First-principles data

formula; space group; case; method; remark; result; expt.
CoCu; C2/m; (100) surface, 8.2 Å film; PBE; -; "average nearest-neighbor distance 2.452 Å; film thickness measured between the outermost atomic centers 6.380 Å; shortest interatomic distance d_min 2.384 Å"; -
(001) GeSi₃ surface; C2/m; hydrogen-terminated film, 6.7 Å thick; PET-MAD-S 1.6 (machine-learned potential); -; surface energy referenced to the bulk and molecular H₂ 0.601 J/m^2; -
(110) B2 CuZn surface; -; 14.7-Å-thick slab; PBEsol+D3(BJ); doubtful: it includes the strain energy of another functional's geometry; surface energy σ 2.30 J/m^2; -
Al₅CuMoW; P4/mmm; Cu_Al⁰ (next to 8 Al and 4 W), relative to the pure elements, supercell of 32 atoms; r2SCAN; doubtful: it includes the strain energy of another functional's geometry; E_form 1.01 eV; -
LuBi; -; (001) film, about 12 Å thick, with As for the outermost Bi; PBE; -; "average nearest-neighbor distance 2.900 Å; geometric thickness (center to center of the outermost atoms) 9.188 Å; nearest-neighbor distance between a substituted site and the rest of the film 2.803 Å"; -
KScHfSnO6; Pm; -; GW (G0W0 from PBE); -; calculated Eg 4.09 eV; -
Pd₃Zn; P6₃/mmc; -; LDA; -; "lattice parameter a 5.395 Å; lattice parameter c 4.388 Å; ρ 11.55 g/cc; average nearest-neighbor distance 2.678 Å; average distance d_avg from Zn to the 12 nearest atoms 2.691 Å"; -
Al₃NiSc₂; P-3m1; -; PBEsol; -; "free-carrier plasma energy in the c direction 4.912 eV; directionally averaged resistivity–mean free path product 20.98 10⁻¹⁶ Ω m²; resistivity–mean free path product in the basal plane 36.63 10⁻¹⁶ Ω m²; product of resistivity and electron mean free path along the c direction 11.31 10⁻¹⁶ Ω m²; Poisson's ratio νH in the Hill approximation 0.331; polycrystalline P-wave velocity 6.054 km/s"; -
CdSSeZn; P3m1; -; AM05; doubtful: it includes the strain energy of another functional's geometry; enthalpy of formation -0.63 eV per atom; -
Pb2AlTaO6; P4/mmm; W substituting for Ta, 1 in 4; PBE; -; "lattice parameter a 3.986 Å; lattice parameter c 7.873 Å; mean dopant-site bond length (CN = 6) 1.966 Å; volumetric strain based on volume per atom -0.468 %"; -
Ge₂Si₂TiZr; P2; -; SCAN; -; electronic density of states near the Fermi level (within about 0.4 eV) 0.327 states/eV per atom; -
Cs₂FI; P4/mbm; S_I, 1/8 substitution; SevenNet-l3i5 (machine-learned potential); -; substitution energy 2.44 eV; -
HfS₂Se₂Sn; P2/m; free-standing 2D crystal, thickness of 2 layers; PBE+D3(BJ); -; work function φ 6.07 eV; -
(110) Mg₂OS surface; P4/mmm; 14.6-Å-thick slab; PBE; -; "average nearest-neighbor distance 2.208 Å; film thickness measured between the outermost atomic centers 13.52 Å; shortest interatomic distance d_min 1.985 Å"; -
MoN; P6₃/mmc; C_N, 1/16 substitution; PBEsol; -; substitution energy 0.63 eV; -
Ba₂Cu₂LaO₈Ta; P4/mmm; Ag_Cu, 1/4 substitution; PBEsol; -; "lattice parameter a 3.988 Å; lattice parameter c 11.95 Å; mean dopant-site bond length (CN = 4) 2.104 Å; volumetric strain based on volume per atom 1.939 %"; -
2H-VS2; P63/mmc; sheet, 2 layers; PBE+D3(BJ); -; net magnetic moment μ 0.29 μB/atom; -
L12 TaCo3; Pm-3m; -; WC; -; "electronic density of states near the Fermi level (within about 0.2 eV) 0.969 states/eV per atom; average Fermi velocity 2.617 10⁵ m/s"; -
rutile SnO2; P42/mnm; Cl substituting for O, under -0.8% of biaxial strain in the (001) plane, 1 in 16; PBEsol; -; "lattice parameter a 4.735 Å; lattice parameter c 3.361 Å; mean dopant-site bond length (CN = 3) 2.422 Å; volumetric strain based on volume per atom 3.877 %"; -
monoclinic O₄WZn; -; -; PBE; -; "lattice parameter a 4.736 Å; length of lattice vector b 5.818 Å; lattice parameter c 4.967 Å; ρ 7.601 g/cc; average nearest-neighbor distance 1.891 Å; conventional-cell β 90.89 °"; a = 4.68, b = 5.712, c = 4.933 Å (wolframite, powder x-ray diffraction, on the paper's own axes), density 7.872 g/cm³ (sanmartinite (wolframite type), 298 K, X-ray density, X-ray diffraction)
NbWS2Se2; P-6m2; -; rev-vdW-DF2; -; "lattice parameter a 3.296 Å; lattice parameter c 12.67 Å"; -
HfN₄Sn₂; P2₁/m; -; SCAN; -; mean atomic volume 16.3 Å³ per atom; -
MoNb₂W₂; Cm; -; PBEsol; -; electronic density of states near the Fermi level (within about 0.4 eV) 0.540 states/eV per atom; -
Bi6TeSe5; P3m1; neutral Se vacancy (site 5 of 5), 36-atom cell, from the pure elements; LDA; doubtful: it includes the strain energy of another functional's geometry; E_form 1.77 eV; -